Q: What does DFT-PBE give for InAlPAs in Pmm2 (+3% (001) biaxial strain)?
A: The unit-cell parameter a is 4.229 Å, the b-axis length is 4.258 Å, the lattice parameter c is 5.657 Å, the crystal density is 4.038 g/cm3, the mean nearest-neighbor separation is 2.502 Å and the smallest first-neighbour distance of arsenic is 2.511 Å.

Q: What does DFT-r2SCAN give for Th3Al2 in P4/mbm (+1.5% (001) biaxial strain) (remark: without LO-TO splitting)?
A: The highest Γ-point phonon frequency is 300 cm^-1.

Task: estimate the PBE+U result for Fe3Co3O8 in R-3m.
Answer: unit-cell parameter a 5.974 Å and lattice parameter c 14.49 Å

Task: estimate the HSE06+SOC result for ZnF2 (zinc fluoride) in Fm-3m.
Answer: calculated E_g 5.60 eV
In the lab, ZnF2 (P42/mnm) shows a band gap of 7.0 eV.

Q: What does MACE-MPA-0 (machine-learned potential) give for AlWMoNi in F-43m?
A: The formation energy per atom is -0.01 eV/atom.

Task: estimate the SCAN result for HfZrGe2O8 in Amm2 (on the lattice of HfZrTi2O8).
Answer: calculated smallest direct gap 1.186 eV

Q: What does r2SCAN+rVV10 give for HfPtTe4 in P2/m?
A: The DOS at the Fermi level is 0.276 states/eV per atom.

Task: estimate the LDA+U result for MnPS3 (manganese phosphorus trisulfide) in C2/m.
Answer: highest spin magnetic moment among all atomic sites 4.366 Bohr magnetons
In experiments on it, the ordered moment is 4.43 μB (monoclinic layered, antiferromagnetic, for Mn, neutron powder diffraction).

Q: What does DFT-PBE give for NiZnSn2 in P-3m1?
A: The c13 is 43.15 GPa, the c33 is 133.2 GPa, the c44 is 38.16 GPa, the ν (Hill average) is 0.300, the longitudinal sound speed in the polycrystalline material is 3.927 km s⁻¹ and the speed of sound (shear waves, polycrystal) is 2.099 km s⁻¹.

Q: What does DFT-PBE give for wurtzite lithium bromide?
A: The cell volume per atom is 25.6 Å^3/atom.
In the lab, LiBr (Fm-3m) shows a volume of 20.81 Å³/atom (diffraction).

Q: What does DFT-r2SCAN give for Ni2AuCuSn4 in P2/m?
A: The formation energy per atom is -0.15 eV/atom.

Task: estimate the HSE06@PBE result for W3MoTe8 in P-6m2.
Answer: calculated E_g 1.13 eV

Q: What does WC give for PbLa2TiO6 in R-3 (at p = 4.5 GPa)?
A: The calculated smallest direct gap is 2.051 eV.

Q: What does DFT-PBEsol give for R8 silicon (remark: without LO-TO splitting)?
A: The highest Γ-point phonon frequency is 489 cm^-1.
As measured, Si (Fd-3m) has a highest zone-centre phonon of 520.9 cm⁻¹ (Raman).

Task: estimate the LAK result for Co2PtMn in Pmmm (remark: not the ground state; doubtful: it includes the strain energy of another functional's geometry).
Answer: formation energy per atom 0.11 eV/atom

Q: What does DFT-PBE give for NaLiNb2O6 in R3 (-1% biaxial strain in the (10-10) plane)?
A: The lattice parameter c is 13.86 Å, the crystal density is 4.461 g/cm3, the mean nearest-neighbor separation is 1.955 Å, the smallest first-neighbour distance of lithium is 2.179 Å, the longest Li–X distance (X = first-shell neighbor) is 2.289 Å and the out-of-plane strain ε_⊥ for the (10-10) orientation is 0.692 %.